Simulation summary

Compound & Symmetry & System & Theory & Remark & Result & experiment \\
\hline
Y4PdZn2Al & R-3m & - & GGA-PBEsol & - & elastic constant C33 142.4 GPa; elastic constant C44 33.10 GPa; Poisson's ratio (Hill average) 0.299; longitudinal speed of sound in a polycrystal 4.514 km/s; transverse speed of sound in a polycrystal 2.418 km/s; elastic Debye temperature 288.1 K & - \\
Nb2PtAl3 & P3m1 & - & BLYP & - & volume 17.4 Å³ per atom & - \\
LaPtZn$_2$ & R3m & - & HSE12s & - & calculated band gap 0.00 eV & - \\
Bi$_2$Se$_2$Te & Immm & - & HSE06+D3(BJ) & - & volume 30.9 Å³ per atom & Bi2Se2Te (R-3m): volume 29.43 Å³/atom (diffraction) \\
Cs$_2$RbRhCl$_6$ & Fm$\bar{3}$m & +4.5% shear strain between [110] and [001] & r²SCAN & without LO-TO splitting & top optical phonon 323 cm⁻¹ & - \\
CaYIr$_4$ & F$\bar{4}$3m & - & N12-SX & - & density of states within about 0.2 eV of the Fermi level 0.626 states/eV per atom & - \\
CdI2-type GeI2 & P-3m1 & +1.5% biaxial strain in the (0001) plane & HSE & - & calculated smallest direct gap 2.606 eV & unstrained GeI2 (P-3m1): band gap 2.59 eV (optical measurement) \\
Ti$_2$FeSn$_3$ & Cmmm & - & r²SCAN & not the ground state; doubtful & lowest optical phonon at the zone centre (negative if imaginary) 82.27 cm⁻¹ & - \\
Na2RuCl6 & R-3 & on the lattice of Na2RuBr6 & rVV10 & without LO-TO splitting & top optical phonon 295 cm⁻¹ & - \\
InCrO2 & R-3m & +1.5% biaxial strain in the (11-20) plane & LDA & - & calculated band gap 0.00 eV & - \\
Ca$_4$MgTe$_2$S$_3$ & Imm2 & - & SevenNet-l3i5+D3(BJ) (machine-learned potential) & - & energy of formation -1.83 eV per atom & - \\
BaB$_2$HfO$_6$ & R$\bar{3}$ & -1% uniaxial strain along [11-20] & MACE-MPA-0+D3(BJ) (machine-learned potential) & without LO-TO splitting & top optical phonon 1211 cm⁻¹ & - \\